Calculated properties

r²SCAN run on Pd8IrCo [Cmmm, #65] finished: bulk modulus = 196 GPa
r2SCAN+U+rVV10 run on WTeO6 [R-3] finished: bulk modulus = 88 GPa
r²SCAN run on BeZnSe2 [Pmn21, #31] finished: density = 4.85 g/cm³, energy above competing phases = 33 meV/atom, cohesive energy = 3.44 eV/atom
a hybrid's calculation of manganese's light (HSE06 ΔSCF on r2SCAN+U's structure, scaled to measurement) run on NiAs-type MgS [P63/mmc, #194] finished: energy of Mn²⁺'s emission = 1.78 eV